{"formula": "Ca₃Au₂Bi", "sg": "P-3m1", "xc": "r2SCAN+rVV10", "heat of formation [eV per atom]": -0.86}
{"formula": "YAl3N4", "sg": "Cm", "xc": "r2SCANh", "remark": "without LO-TO splitting", "top zone-centre optical mode [1/cm]": 760}
{"formula": "Gd₂Co₂Al", "sg": "Immm", "xc": "r2SCAN", "TD-DFT optical penetration depth δp at λ = 30.4 nm [nm]": 16.9, "TD-DFT optical penetration depth δp at λ = 58.4 nm [nm]": 17.5, "reflectivity at 30.4 nm (TDDFT) [%]": 1.22, "reflectivity at 58.4 nm (TDDFT) [%]": 1.8}
{"formula": "NbICl3", "sg": "Immm", "xc": "TASK", "calculated Eg^dir − Eg (TASK) [eV]": 0.04}
{"formula": "Sr₃Al₂O₆ (tristrontium aluminate)", "sg": "C2/c", "experimental value": "Sr3Al2O6 (Pa-3): band gap = 6.3 eV", "xc": "HSE06", "calculated min. direct gap [eV]": 5.07, "calculated density [g/cm3]": 4.28, "E_hull (compound itself excluded from the hull) [meV/atom]": 53}
{"formula": "Ba3In4O9", "sg": "R32", "xc": "r2SCAN+rVV10", "magnetic moment per atom [μB per atom]": 0.00}
{"formula": "Al₆Ge₅", "sg": "R-3c", "xc": "r2SCAN", "calculated min. direct gap [eV]": 0.96}
{"formula": "Li₂VSiO₅ (lithium vanadyl silicate)", "sg": "P4/nmm", "xc": "Boltzmann equation in r2SCAN+U", "average phonon linewidth-to-frequency ratio at 300 K from the Boltzmann transport equation with r2SCAN+U [%]": 10.74}
{"formula": "BaAs2P", "sg": "C2/m", "xc": "G0W0 with spin-orbit coupling", "calculated VBM–CBM gap [eV]": 1.10}
{"formula": "K3Se2S", "sg": "P-62m", "xc": "perturbation theory (r2SCAN)", "ε∞ (AMSET input)": 3.2}
{"formula": "La₃CuSnSe₇", "sg": "P6₃", "xc": "HSE06", "calculated VBM–CBM gap [eV]": 2.18}
{"formula": "Mg2GeO4", "sg": "Fd-3m", "xc": "AMSET (on r2SCAN's bands)", "electron mobility (μe) in the PD [cm2/V·s]": 242.4, "hole drift mobility in the photodiode [cm2/V·s]": 11.0}
{"formula": "Ba5Bi3O", "sg": "Fmmm", "xc": "r2SCAN", "atomic volume [Å³ per atom]": 39.3}
{"formula": "AlB2-type magnesium diboride", "experimental value": "shear modulus = 115.6 GPa (polycrystal, 295 K, resonant ultrasound spectroscopy), Young's modulus = 273.5 GPa (ceramic, resonant ultrasound spectroscopy)", "xc": "PBEsol", "shear modulus μ [GPa]": 123, "Young modulus [GPa]": 290}
{"formula": "Ba₄InTaO₈", "sg": "Cmmm", "xc": "r2SCAN", "heat of formation [eV per atom]": -2.95}
{"formula": "diamond-cubic germanium (110)", "sg": "Fd-3m", "experimental value": "Ge (Fd-3m): surface energy = 1.06 J/m² ({111} implied)", "xc": "r2SCAN", "surface energy per unit area [J/m^2]": 1.21}
{"formula": "ZrTiAs", "sg": "I4/mmm", "xc": "r2SCAN", "heat of formation [eV per atom]": -1.10}
{"formula": "Sc₅Se₄S", "sg": "R-3m", "case": "spin-orbit: if heavy", "xc": "r2SCAN", "Allen-Dynes logarithmic average frequency ωln (r2SCAN, any SOC correction included) [meV]": 17.0, "defect-free London length λL calculated with r2SCAN, including the spin-orbit correction if any [nm]": 76, "ξ_clean (r²SCAN, incl. spin-orbit coupling correction, if any) [nm]": 262, "relative spread of the superconducting gap over the Fermi surface (r2SCAN, with any SOC correction) [%]": 82, "electron–phonon coupling constant times mean square phonon energy [meV²]": 193}
{"formula": "Ho₃Rh₃Ga₈", "sg": "Immm", "xc": "r2SCAN with the coupling to phonons", "electronic specific heat coefficient γ calculated with r2SCAN [mJ/(mol K²)]": 29.43}
{"formula": "MgBe₂Te₃ (010)", "sg": "Cmc2₁", "xc": "r2SCAN+rVV10", "surface energy per unit area [J/m^2]": 0.47}
{"formula": "Y₄BiTe₇", "sg": "P-4m2", "xc": "r2SCAN+rVV10", "heat of formation [eV per atom]": -1.34}
{"formula": "YVO4", "sg": "I41/amd", "xc": "HSE06", "magnetic moment per atom [μB per atom]": 0.00}
{"formula": "YAu₃", "sg": "Pmmn", "xc": "G₀W₀@r2SCAN", "hot-electron lifetime at 2 eV (G0W0) [fs]": 10.6, "inelastic mean free path of electrons at 2 eV from one-shot GW [nm]": 5.6, "inelastic mean free path of electrons at 5 eV from one-shot GW [nm]": 1.1, "inelastic lifetime τ of 2 eV holes in the G0W0 approximation [fs]": 9.4, "hole λ_inel (2 eV, G₀W₀) [nm]": 5.0}
{"formula": "Mg₃Zr₅", "sg": "Amm2", "xc": "r2SCAN", "atomic volume [Å³ per atom]": 22.8}